Computed values

AsSbSe3 (space group #62)
functional: PBEsol+D3(BJ)-ATM
hole effective mass mh* harmonically averaged over directions: 0.574 m0

Ru2CrLi (space group #225), +1% biaxial strain parallel to (001)
functional: DFT (PBE)
lowest optical-branch frequency at the BZ center (negative for an imaginary mode): 94.28 cm-1

GaIn2LuO6 (space group #187)
functional: r2SCAN meta-GGA
effective mass of electrons: 0.24 m0

Ca3GeAs (space group #221)
functional: SevenNet-0 (machine-learned potential)
GH: 15.23 GPa
Young's modulus E in the Hill approximation: 39.34 GPa
C11: 77.60 GPa
C12: 8.27 GPa
C44: 8.13 GPa
νH: 0.291

CdO (space group #225)
functional: PBE+SOC
D(E) averaged from about 0.2 eV below to about 0.2 eV above EF: 0.040 states/eV per atom

InLi2La (space group #225)
functional: PET-OMat-S (machine-learned potential)
lowest optical-branch frequency at the BZ center (negative for an imaginary mode): 92.96 cm-1

Ni6FePt (space group #225), +1.5% biaxial strain parallel to (001)
functional: DFT (PBEsol)
average volume per atom: 11 Å³/atom

Be3CS (space group P3m1)
functional: DFT-LDA
remark: doubtful
hole effective mass mh* harmonically averaged over directions: 0.765 m0

ZnSiN2 (space group R3m), -1% biaxial strain in the (0001) plane
functional: DFT (PBE)
lowest optical-branch frequency at the BZ center (negative for an imaginary mode): 163.4 cm-1

ReFe6Ca4O16 (space group #42)
functional: PBE+U
E_form: -2.2 eV atom⁻¹

VTa2O6 (space group #65)
functional: DFT (PBE)
E_form: -2.6 eV atom⁻¹

TiSi3O8 (space group R-3m), -2.25% biaxial strain in the (11-20) plane, other dimensions held
functional: DFT (PBEsol)
effective mass of electrons: 3.01 m0

ordered Ca0.5Sr0.5Ti0.5Zr0.5O3 (space group #216)
functional: DFT (PBEsol)
E_form: -3.3 eV atom⁻¹

ordered Ga0.75Al0.25P0.125As0.875 (space group #156)
functional: GFN1-xTB (tight binding)
bulk modulus B0: 55 GPa

TiS2 (space group P-3m1)
functional: DFT-LDA
remark: without LO-TO splitting
maximum zone-center phonon frequency (no LO-TO splitting): 385 cm-1

Al
functional: DFT-LDA
average volume per atom: 16 Å³/atom
lab value: volume 16.41 Å³/atom (diffraction)

AgMgSrN (space group #216)
functional: DFT (PBEsol)
average volume per atom: 19 Å³/atom

Ga5In2P2Sb5 (space group #8)
functional: DFT-LDA
theoretical VBM–CBM gap: 0.0 eV

ordered Sn0.5Si0.5O2 (space group #3)
functional: SevenNet-0 (machine-learned potential)
GH: 15.64 GPa
Young's modulus E in the Hill approximation: 37.98 GPa
νH: 0.214
polycrystalline longitudinal sound velocity: 3.432 km/s
vt (polycrystal): 2.070 km/s
elastic-constant Debye temperature TD: 270.5 K

HfFe2BaO6 (space group #123)
functional: r2SCAN meta-GGA
average volume per atom: 11 Å³/atom

ordered Cd0.25Zn0.75Se0.25S0.25Te0.5 (space group #8)
functional: PBE0
theoretical VBM–CBM gap: 2.2 eV

Ni3Co2Si10 (space group #166)
functional: DFT (PBEsol)
D(E) averaged from about 0.4 eV below to about 0.4 eV above EF: 0.187 states/eV per atom

Hf2TiNbSi4 (space group Pmmm)
functional: MACE-MPA-0 (machine-learned potential)
average volume per atom: 16 Å³/atom

ZnO, pressure: 5 GPa
functional: DFT (PBE)
remark: doubtful
orientationally averaged electronic relative permittivity εr,∞: 5.294
lab value: ZnO (P63mc) at ambient pressure: electronic permittivity 3.7